| formula | space group | case | theory | remark | result | lab value |
|---|---|---|---|---|---|---|
| CdCu2HfSe4 | I-42m | -0.5% uniaxial strain along [001] | HSE06 | - | calculated direct gap Eg,dir 2.121 eV; total energy per atom referenced to zero strain 0.088 meV atom⁻¹; applied uniaxial stress (σ > 0 for tension) -0.165 GPa | - |
| AlAu2GaSSe3 | P1 | on the lattice of Ag2AlGaSSe3 | r2SCAN | - | calculated direct gap Eg,dir 2.018 eV | - |
| GeS2Sc2Te2 | Imm2 | -0.75% uniaxial strain along [010] | PBE0 | - | calculated direct gap Eg,dir 1.417 eV | - |
| Ca5P8 | C2/m | - | DSH | - | calculated direct gap Eg,dir 1.997 eV | - |
| Au2HgS3SeSi | Cm | - | GW (G0W0@HSE06) | - | calculated direct gap Eg,dir 1.535 eV; median energy of optical transitions 5.839 eV | - |
| Rb2CdPb | Cmcm | - | HSE06 | - | calculated direct gap Eg,dir 0.691 eV | - |
| O5V2 | Pnma | - | LC-ωPBE | - | calculated direct gap Eg,dir 9.199 eV; median energy of optical transitions 13.37 eV | O5V2 (Pmmn): smallest direct gap = 2.3 eV (powder, diffuse reflectance) |
| NaYbSe2 | P63/mmc | - | r2SCAN | 4f levels left out | calculated direct gap Eg,dir 2.986 eV | - |